Simulation summary

Q: What does r2SCAN meta-GGA give for Cu2(PO4)(OH) [Pnnm]?
A: The average volume per atom is 11.1 Å³/atom.
Experiment gives it a volume of 11.02 Å³/atom (200 K, diffraction).

Q: What does r2SCAN meta-GGA give for Ba2AlMoO6 [Fm-3m, no. 225]?
A: The calculated E_gap is 0.00 eV.

Task: estimate the r2SCAN+U result for Mn2(SO4)3 [Pbcn].
Answer: largest site-resolved magnetic moment 3.37 μB

Q: What does DFT (PBE) give for α-CuAlCl4?
A: The heat of formation is -1.21 eV per atom.

Q: What does r2SCAN0 give for CaSiF6 [Fm-3m, no. 225]?
A: The calculated minimum direct energy gap is 11.04 eV, the density ρ is 2.52 g/cc and the decomposition energy (negative if stable) is -77 meV/atom.
In experiments on CaSiF6 (phase not stated), the density is 2.66 g/cm³ (291 K).

Task: estimate the DFT (PBE) result for PbI2 [I41/amd].
Answer: density ρ 5.14 g/cc, decomposition energy (negative if stable) 51 meV/atom and cohesive energy 2.48 eV per atom
In the lab, PbI2 (P-3m1) shows a cohesive energy of 2.02 eV per atom (heats of formation). In the lab, PbI2 (hexagonal (brucite type), P-3m1) shows a density of 6.16 g/cm³.

Q: What does the RPA on formation and cohesion (on PBEsol's orbitals) give for Mg3BN3 [P63/mmc]?
A: The RPA energy of formation ΔE_f is -0.98 eV per atom and the E_coh (RPA) is 4.42 eV per atom.

Q: What does r2SCAN meta-GGA give for LaEu2Be2Si4 [Amm2, no. 38]?
A: The average volume per atom is 20.2 Å³/atom.

Q: What does r2SCAN meta-GGA give for GdTe [P-6m2, no. 187]?
A: The largest site-resolved magnetic moment is 7.40 μB, the spontaneous magnetization is 1.52 T, the absolute spin polarisation at the Fermi level is 22 % and the ferromagnetic stabilization energy relative to the lowest competing magnetic order is 65.3 meV per magnetic atom.

Q: What does r2SCAN meta-GGA give for MnCrS2 [C2/m]?
A: The density ρ is 4.16 g/cc, the decomposition energy (negative if stable) is 72 meV/atom, the cohesive energy is 4.10 eV per atom and the density of states at the Fermi level is 0.06 per eV per atom.

Q: What does r2SCAN meta-GGA give for RbK3O2 [P4/nmm]?
A: The heat of formation is -1.13 eV per atom.

Task: estimate the r2SCAN meta-GGA result for Ba2Mn2CuGaP4 [P-4m2, no. 115].
Answer: average volume per atom 20.9 Å³/atom

Q: What does DFT (PBE) give for Lu3Pt5Si [P-62m, no. 189]?
A: The heat of formation is -1.17 eV per atom.

Q: What does DFT (PBE) give for half-Heusler LiInSn [F-43m]?
A: The average volume per atom is 26.1 Å³/atom.
Experimentally, LiInSn (F-43m) has a volume of 24.80 Å³/atom (diffraction).

Task: estimate the r2SCAN meta-GGA result for Li3CoNiGa3 [R3m, no. 160].
Answer: heat of formation -0.26 eV per atom

Q: What does r2SCAN meta-GGA give for LiPaCu2P2 [P-3m1, no. 164]?
A: The average volume per atom is 15.2 Å³/atom.

Task: estimate the r2SCAN meta-GGA result for Na2NiN [P2/c, no. 13].
Answer: heat of formation -0.08 eV per atom

Q: What does r2SCAN meta-GGA give for Li7Ti10Ni10Al11 [P-4m2]?
A: The total magnetic moment per atom is 0.00 μB/atom.

Task: estimate the r2SCAN+U result for Cs2PaUO6 [Fm-3m, no. 225] (remark: the magnetic order is undecided).
Answer: total magnetic moment per atom 0.10 μB/atom

Q: What does r2SCAN+U+rVV10 give for Fe3(HPO4)2(OH)5·H2O [P1, no. 1]?
A: The heat of formation is -1.60 eV per atom.

Q: What does r2SCAN meta-GGA give for Li2OsSi3 [P63/mmc]?
A: The K_0 is 117 GPa.

Q: What does HSE06 hybrid DFT give for KSbTeSe [Pm, no. 6]?
A: The calculated E_gap is 0.69 eV.

Task: estimate the r2SCAN meta-GGA result for LiScSe2 [R-3m, no. 166].
Answer: average volume per atom 20.6 Å³/atom

Task: estimate the a Pourbaix diagram result for Pt3Te2Se4 [C2/m, no. 12].
Answer: fraction of atoms, not counting oxygen and hydrogen, that pass into solution or the gas phase at pH 1 and a potential of 0.8 V 67 %, volume of oxygen-bearing solid decomposition products relative to the original volume at 0.8 V and pH 1 0.0 and Pourbaix decomposition energy at pH 1 and 0.8 V 0.34 eV per atom